SnZnTeO₆ (P312) / MACE-MPA-0 (machine-learned potential) / shear modulus (Hill average) 43.20 GPa / Young's modulus (Hill average) 115.1 GPa / elastic constant C11 239.5 GPa / elastic constant C12 119.6 GPa / elastic constant C13 56.94 GPa / elastic constant C33 144.4 GPa
Sr2BaGa (P4mm) / SevenNet-0 (machine-learned potential) / lowest optical phonon at the zone centre (negative if imaginary) 37.96 cm⁻¹
Al₄AuPt₅Ca₂ (Cmmm), ε_[001] = +1.5%, uniaxial / PBEsol (remark: doubtful) / density of states within about 0.4 eV of the Fermi level 0.321 states/eV per atom / energy relative to the unstrained cell 2.725 meV/atom
Pd₅Mn (P-62m), sheared by +2.25% between the [1-100] and [11-20] axes / TM (remark: not the ground state) / computed band gap 0.00 eV
Sr2CaPt3Si6 (C2/m) / PBEsol / formation energy -0.77 eV per atom
PdCaTe (F-43m) / r2SCAN-L / electron effective mass 0.06 electron masses
AlCd₂NaS₄ (I-42m) / r2SCAN+rVV10+SOC / formation energy -1.15 eV per atom
o-HfO₂ (Pca2₁) / PET-OMAD-S+D3(BJ) (machine-learned potential) / volume 10.8 Å³ per atom; vs measured: HfO2 (P21/c): volume 11.53 Å³/atom (diffraction)
LiNbO2 (P63/mmc) / RPA@r2SCAN (remark: doubtful: it includes the strain energy of another functional's geometry) / formation energy -2.57 eV per atom
cubic BiAgCs₂Br₆ / SevenNet-l3i5 (machine-learned potential) / volume 37.8 Å³ per atom
ordered Sn₀.₂₅Si₀.₃₇₅Ge₀.₃₇₅ (Pm) / LDA (remark: doubtful: it includes the strain energy of another functional's geometry) / energy of mixing from SnGe3 and SnSi3 in the R3m structure 19.72 meV/atom
PoTeSe₄ (C2) / PET-MAD-S 1.6+D3(BJ) (machine-learned potential) / shear modulus (Hill average) 9.05 GPa / Young's modulus (Hill average) 23.64 GPa / highest zone-centre vibration of the computed cell 207.7 cm⁻¹ / energy of mixing from TeSe2 and PoSe2 in the C2 structure 4.358 meV/atom / Poisson's ratio (Hill average) 0.306
AuScBa₂O₆ (Fm-3m) / HSE06 (remark: doubtful) / electron effective mass 0.57 electron masses
α-quartz SiO₂ (P3₂21), sheared by +2.25% between the [1-100] and [0001] axes / rigid-ion Morse (force field) / energy relative to the unstrained cell 1.012 meV/atom / shear stress 1.145 GPa
Mo₃TiS₅Se₃ (P3m1) / PBEsol / density of states within about 0.4 eV of the Fermi level 0.511 states/eV per atom
ordered Mg₀.₂₅Zn₀.₇₅S₀.₇₅Te₀.₂₅ (P3m1) / PBEsol (remark: without LO-TO splitting) / highest zone-center phonon 363 cm⁻¹
ordered HgGe₀.₅Si₀.₅Sb₂ (I-4) / MACE-MPA-0 (machine-learned potential) / formation energy 0.12 eV per atom
zinc blende MgSe, +2.4% isotropic strain within the (001) plane / PBEsol / lowest optical phonon at the zone centre (negative if imaginary) 258.0 cm⁻¹ / mean lattice thermal conductivity at 300 K 18.42 W/(m K) / lattice thermal conductivity across the c axis at 300 K 18.63 W/(m K) / lattice thermal conductivity along the c axis at 300 K 18.01 W/(m K) / mean lattice thermal conductivity at 300 K with a single isotope of each element 19.74 W/(m K)
Ni₅Ta (P-62m), ε_[0001] = -3%, uniaxial / PBEsol / computed band gap 0.00 eV
AlTi₂C (R-3m) / RPA@r2SCAN / formation energy -0.70 eV per atom
Mo₃FeLa₂C₄ (C222) / r2SCAN / density 7.546 g/cm³ / mean distance to the nearest neighbour 2.234 Å / lattice constant a 5.113 Å / lattice constant b 11.26 Å / lattice constant c 5.119 Å / mean distance from Fe to its 4 nearest neighbours 1.985 Å
Cs2SrRuO6 (Fm-3m) / PBEsol / Poisson's ratio (Hill average) 0.282 / longitudinal speed of sound in a polycrystal 4.779 km/s / transverse speed of sound in a polycrystal 2.635 km/s / elastic Debye temperature 344.7 K
CoTe₅ (P2/m), P = 1 GPa / HSE06 (remark: doubtful) / density of states within about 0.2 eV of the Fermi level 0.495 states/eV per atom
TaZr₃C₂N₂ (R-3m) / HSE06 / computed band gap 0.00 eV
TiLi₂F₆ (P-31m) / r2SCAN (remark: without LO-TO splitting) / highest zone-center phonon 605 cm⁻¹
ordered Mg₁.₅Zn₀.₅SiO₄ (Cm) / PBEsol / formation energy -2.51 eV per atom
ordered Hf₀.₂Ti₀.₈S₀.₆Se₁.₄ (P3m1), keeping the HfSn₄S₃Se₇ lattice / r2SCAN+D3(BJ) / mean distance to the nearest neighbour 2.574 Å / mean distance from the Ti site to its 6 nearest neighbours 2.569 Å
ordered TlSi₀.₂₅Ge₀.₇₅P (Cm), keeping the Al₄SiGe₃P₄ lattice / r2SCAN / computed band gap 0.36 eV
InAgCa₂ (P4/mmm) / LDA (remark: doubtful: it includes the strain energy of another functional's geometry) / formation energy -0.41 eV per atom
InAuCs₂H₆ (Cm) / HSE06 / computed smallest direct gap 4.902 eV / hole mass (harmonic mean over directions) 1.553 m_e / shear modulus (Hill average) 3.50 GPa / Young's modulus (Hill average) 9.04 GPa / Poisson's ratio (Hill average) 0.292 / longitudinal speed of sound in a polycrystal 1.692 km/s
AgCo₃C (Pm-3m) / TASK / computed band gap 0.00 eV
SnPb4SeTe4 (C2/m), +2% uniaxial strain along [001], other dimensions held / HSE06 / computed band gap 0.71 eV